Simulation summary

GGA-PBE predicts that hexagonal Mn₂SrBaO₆ [P-6m2] (-1.2% [1-100] uniaxial strain) (remark: not the ground state) has a largest spin moment on one atom of 2.720 μB, an energy relative to the unstrained cell of 0.883 meV/atom and a uniaxial stress, positive in tension of -1.539 GPa.

WC predicts that cubic CrAgRb₂F₆ [Fm-3m] has a largest spin moment on one atom of 2.393 μB.

HSEsol gives MnFe5Se6 [P-3m1] a largest spin moment on one atom of 4.095 μB.

PBE+U gives orthorhombic V₂MnAs₂O₁₀ [Fdd2] a largest spin moment on one atom of 4.680 μB.

GGA-PBEsol predicts that tetragonal ZnMn₃F₈ [P-42m] (+2.4% [001] uniaxial strain) has a largest spin moment on one atom of 4.463 μB, an energy relative to the unstrained cell of 1.977 meV/atom and a uniaxial stress, positive in tension of 2.163 GPa.

TPSS predicts that rhombohedral Fe₃CrO₆ [R3] has a largest spin moment on one atom of 3.758 μB.

DFT-LDA predicts that orthorhombic Bi₄Mn₂AlCa [Pmm2] (using the CaMgMn₂Bi₄ cell parameters) has a largest spin moment on one atom of 3.025 μB.

PBE+U gives monoclinic Fe₃VP₄O₁₆ [Pm] a largest spin moment on one atom of 4.330 μB.

Experimentally, unstrained CoF2 (rutile, P42/mnm) has an ordered moment of 2.57 μB (powder, for Co, neutron diffraction). GGA-PBEsol gives tetragonal CoF₂ [P4₂/mnm] (-1.6% equibiaxial strain in (001)) a largest spin moment on one atom of 2.517 μB, an energy relative to the unstrained cell of 2.824 meV/atom and a mean in-plane stress, positive in tension of -2.529 GPa.

GGA-PBE gives La2FeAlO6 [R-3] (+1.6% biaxial strain in the (0001) plane, other dimensions held) a largest spin moment on one atom of 3.994 μB.

GGA-PBE predicts that orthorhombic Cr₂Lu₅B₂C₅ [Cmmm] has a largest spin moment on one atom of 0.000 μB.

GGA-PBE gives cubic MoO₂ [Fm-3m] a largest spin moment on one atom of 2.257 μB.

GGA-PBE gives VFe2PtSb8 [P2/m] a largest spin moment on one atom of 1.920 μB.

LDA+U predicts that rhombohedral PtFe₃Li₃O₈ [R-3m] (remark: not the ground state) has a largest spin moment on one atom of 4.159 μB.

r²SCAN predicts that monoclinic Cr₂Li₃O₅ [Cm] has a largest spin moment on one atom of 2.710 μB.

r²SCAN predicts that trigonal GeVCO₅ [P3₁] has a largest spin moment on one atom of 2.650 μB.